Calculated properties

GGA-PBEsol predicts that Rb_Sr (6-fold site) in Sr₃SiO₅ [No. 130] (substituted fraction x = 1/12) has a ΔE_sub of 4.42 eV. GGA-PBEsol predicts that the (010) facet of BaAg₅Ga₂ [No. 71] (3.8 Å thick) (remark: doubtful) has a work function Φ of 3.76 eV. LDA gives Lu₄Te₃S₃O [No. 5] (remark: doubtful: it includes the strain energy of another functional's geometry) a ΔE_mix vs. C2/m Lu₄Te₃S₄ and C2/m Lu₄Te₃O₄ of 76.16 meV/atom. PET-OMAD-S (machine-learned potential) gives neutral V_Sc (next to 4 Ag and 9 Sc) in Sc₄RuAg [No. 123] (24-site supercell, all Δμ = 0 relative to the elemental phases) a defect formation energy of 1.56 eV. vdW-DF2 gives the (100) surface of V5Mo2 [C2/m] (4.5 Å film) (remark: doubtful: it includes the strain energy of another functional's geometry) a surface formation energy of 2.50 J/m2. PBEsol+DMFT predicts that WMo2Co2 [I4mm] has a largest local d moment surviving at long times in the paramagnet of 0.667 Bohr magnetons, a largest instantaneous d-shell magnetic moment of 1.771 Bohr magnetons and a ratio of the quasiparticle effective mass to the band mass of 1.879. BLYP gives Au_Pd (site 3 of 4) in CaMg₂Pd₉ [No. 123] (substituted fraction x = 1/18) (remark: doubtful: it includes the strain energy of another functional's geometry) a ΔE_sub of -0.16 eV. r²SCAN predicts that Hf₇TiC₂N₂ [No. 25] has a density of electronic states g(E) within roughly 0.4 eV on either side of the Fermi level of 0.451 states/eV per atom. GGA-PBEsol predicts that Au_Ni in VNi [No. 129] (substituted fraction x = 1/16) has a density of electronic states g(E) within roughly 0.4 eV on either side of the Fermi level of 0.972 states/eV per atom. MACE-MPA-0 (machine-learned potential) predicts that Hf₂AuSi₂ [No. 127] has an incompressibility of 135 GPa. CAM-B3LYP gives Cd_Cu in Cu₂SiS₃ [No. 36] (substituted fraction x = 1/12) (remark: doubtful) a calculated widest gap in the density of states around EF of 3.714 eV. In the lab, undoped Cu2SiS3 (Cc) shows a band gap of 2.56 eV (powder). HSE gives Co_Fe in CsFeF₄ [No. 57] (12.5% Co-doped) (remark: not the ground state; doubtful) a calculated widest gap in the density of states around EF of 3.370 eV. SCAN predicts that neutral Csᵢ in Cs₂AgAs [No. 63] (32-site supercell, all Δμ = 0 relative to the elemental phases) (remark: doubtful: it includes the strain energy of another functional's geometry) has a defect formation energy of 2.34 eV. GGA-PBEsol gives the (110) facet of Ra₂SrPtO₆ [No. 225] (6.1 Å thick) a work function Φ of 3.94 eV. r2SCAN0 gives KReO₄ [No. 15] a calculated widest gap in the density of states around EF of 6.404 eV and a calculated ε(lowest unoccupied) − ε(highest occupied) of 6.404 eV. MACE-MPA-0 (machine-learned potential) gives ordered Zn₀.₂₅Hg₀.₇₅S [No. 186] a mean atomic volume of 25.1 A^3/atom.